Simulation summary

At the r²SCAN level, a neutral vacancy on the sulfur sublattice in Ag3Rh2IrS6 (C2/m, No. 12) (S-rich growth conditions) shows a formation enthalpy of 2.22 eV.

According to r²SCAN, TaRhGe (Pnma, No. 62) has a shear modulus G of 102 GPa and an E of 266 GPa.

According to r²SCAN, against HSE06's band edges, nickel incorporated on the copper sublattice in Cu2GeTeS2 (Imm2, No. 44) has a defect donor level below the conduction band edge of 0.65 eV, a trap depth of the deepest defect level, relative to the nearest band edge of 0.35 eV, a defect acceptor level above the valence band edge of 0.94 eV, a classical capture barrier of 0.44 eV and an acceptor PL peak energy of 0.51 eV.

According to r²SCAN, Y3Ni19B10O (Cm, No. 8) (non-spin-polarized) has a V/N of 10.0 Å³ per atom.

According to r²SCAN, the (0001) surface of Hf2InN (P63/mmc) has a specific surface energy of 1.87 J/m^2.

According to r²SCAN+rVV10, Hg2Si2Sb3P (C2, No. 5) has a magnetic moment of 0.00 μB per atom.

According to r²SCANh, ScInTe2 (R-3m) has a formation energy per atom of -1.03 eV atom⁻¹.

At the r²SCAN level, PdCu2 (P-3m1, No. 164) shows a shear modulus G of 61 GPa and an E of 163 GPa.

At the r²SCAN level, a (121)-oriented YMoO3 surface (Pnma, No. 62) shows a non-dissociative H2O adsorption energy with the r2SCAN functional of -1.42 eV.

According to r²SCAN+rVV10, Cd2ZnS3 (Imm2) has a formation energy per atom of -0.84 eV atom⁻¹.

According to r²SCAN+rVV10, BiCd4O(BO3)3 (Cm, No. 8) has a V/N of 12.1 Å³ per atom. In experiments on it, the volume is 12.21 Å³/atom (293 K, diffraction).

According to r²SCAN, Ho3Co2Ge4 (C2/m) has a shear modulus G of 62 GPa and an E of 154 GPa.